Computed values

RPBE predicts that zinc blende ZnSe (space group F-43m) has a V/N of 25.5 Å³ per atom. Measurements on it find a volume of 22.55 Å³/atom (diffraction).

BLYP predicts that Pt (space group Fm-3m) has a V/N of 16.7 Å³ per atom. Experiment gives it a volume of 15.09 Å³/atom (diffraction).

GGA-PBE gives CdAg (space group Pm-3m) a V/N of 19.3 Å³ per atom. In the lab, it shows a volume of 18.46 Å³/atom (diffraction).

LDA predicts that BaIr2P2 (space group I4/mmm) has a V/N of 19.1 Å³ per atom. As measured, it has a volume of 19.58 Å³/atom (diffraction).

PET-OMat-S (machine-learned potential) predicts that HAlO2 (space group Pmn21) has a V/N of 7.3 Å³ per atom. Experiment gives HAlO2 (Pmn21) a volume of 7.05 Å³/atom (diffraction).

PET-OMAD-S+D3(BJ) (machine-learned potential) gives ZB GaAs (-4.5% biaxial strain in the (001) plane) a V/N of 21.0 Å³ per atom. Experimentally, unstrained GaAs (F-43m) has a volume of 22.59 Å³/atom (diffraction).

revPBE+D3(BJ) predicts that Al2AsP (space group P-4m2) has a V/N of 21.3 Å³ per atom.

GGA-PBEsol gives NiAs-type CuSn (space group P6_3/mmc) (+1% uniaxial strain along [0001]) a V/N of 18.4 Å³ per atom. In experiments on unstrained CuSn (P63/mmc), the volume is 19.33 Å³/atom (diffraction).

GGA-PBEsol predicts that SnNi4Hf4Ge3 (space group P-43m) has a V/N of 16.7 Å³ per atom.

PET-OMAD-S (machine-learned potential) gives Bi2Mg2Ca (space group P-3m1) (at 2 GPa) a V/N of 28.0 Å³ per atom. When Bi2Mg2Ca (P-3m1) at ambient pressure is measured, the volume is 29.76 Å³/atom (diffraction).

r²SCAN predicts that hcp Y (+0.5% biaxial strain in the (0001) plane) has a V/N of 33.8 Å³ per atom. In experiments on unstrained Y (P63/mmc), the volume is 33.01 Å³/atom (diffraction).

BLYP gives CaGeN2 (space group R-3m) a V/N of 18.9 Å³ per atom.

GGA-PBEsol gives In4As3Sb (space group P3m1) a V/N of 29.8 Å³ per atom.

PET-OMat-S (machine-learned potential) gives ScZrN2 (space group Pmmn) (2 + 2 superlattice) a V/N of 11.8 Å³ per atom.

GGA-PBEsol predicts that Sr3PbF8 (space group Pm-3m) has a V/N of 16.2 Å³ per atom.

GGA-PBE gives Bi2Tl2TeSe3 (space group Cm) a V/N of 32.0 Å³ per atom.

GGA-PBEsol predicts that Sr4Se3O (space group Pm-3m) has a V/N of 27.3 Å³ per atom.

r²SCAN predicts that NiRu (space group P4/mmm) has a V/N of 12.1 Å³ per atom.

optB88-vdW predicts that B2 RuTi has a V/N of 14.6 Å³ per atom. Measurements on RuTi (Pm-3m) find a volume of 14.47 Å³/atom (diffraction).

PET-OMat-S (machine-learned potential) gives alpha-Ti (space group P63/mmc) (-1.5% biaxial strain in the (0001) plane) a V/N of 16.9 Å³ per atom. As measured, unstrained Ti (P63/mmc) has a volume of 17.64 Å³/atom (diffraction).

PBE+D3 predicts that LiC (space group Immm) (at 2 GPa) has a V/N of 11.1 Å³ per atom. Experimentally, LiC (Immm) at ambient pressure has a volume of 11.99 Å³/atom (diffraction).

PET-OMat-S (machine-learned potential) predicts that Al2GaP3 (space group I-4m2) has a V/N of 20.9 Å³ per atom.

WC gives cubic diamond (C) (-1.6% biaxial strain in the (001) plane) a V/N of 5.6 Å³ per atom. In the lab, unstrained C (Fd-3m) shows a volume of 5.67 Å³/atom (diffraction).

r²SCAN predicts that beta-brass (CuZn) (space group Pm-3m) has a V/N of 12.4 Å³ per atom. In the lab, it shows a volume of 12.77 Å³/atom (diffraction).